Ba2HN2 (No. 15) by DFT-PBEsol => lowest zone-center optical phonon frequency (negative if imaginary) 64.99 1/cm
Cd6S5Se (No. 189) by PET-OMat-S+D3(BJ) (machine-learned potential) (remark: without LO-TO splitting) => top zone-centre optical mode 256 1/cm
AlB2N2P (I-4m2) by DFT-r2SCAN => calculated min. direct gap 1.596 eV
NbAuLi (Cmme), at 6 GPa by HISS => V/N 15.4 A^3/atom
Sb2Sn2Te5 (No. 164) by rVV10 => bulk modulus B_0 37 GPa
Ba2Br7Ca2I (No. 8), at the lattice parameters of Sr2Ca2IBr7 by rVV10 => lowest zone-center optical phonon frequency (negative if imaginary) 16.16 1/cm
wurtzite CdTe by Stillinger-Weber (force field) (remark: without LO-TO splitting) => top zone-centre optical mode 170 1/cm; vs experiment: CdTe (F-43m): highest zone-centre phonon = 141 cm⁻¹ (Raman scattering)
Ga3Al2N4Sb (Cm) by MS1 => calculated bandgap energy 0.00 eV
kesterite Cu2MgSe4Sn, under +4.5% shear between [110] and [001] by optB88-vdW => strain energy E_s 4.134 meV per atom, stress in shear 1.130 GPa
InGa6P7 (R3m), +1% biaxial strain in the (0001) plane by DFT-PBEsol => strain energy E_s 2.320 meV per atom, mean in-plane stress (negative in compression) 1.756 GPa
AgI2Tl (No. 140), at a pressure of 1 GPa by optPBE-vdW => calculated bandgap energy 1.64 eV
Ba2HgNi (No. 160), at the lattice parameters of Ba2NiZn by PET-OMat-S (machine-learned potential) (remark: without LO-TO splitting) => top zone-centre optical mode 184 1/cm
O4SiSn (No. 17) by DD-PBE0 => calculated bandgap energy 7.15 eV
InAl4P4Sb (R3m) by DFT-r2SCAN => m_e* 0.35 m₀
Ba2LuO6P (No. 225) by DFT-HSE06 => calculated bandgap energy 6.28 eV
Se4TiZr (No. 10), uniaxial [010] strain of -3%, laterally clamped by mBEEF => DOS within ~0.2 eV of E_F 0.101 states/eV per atom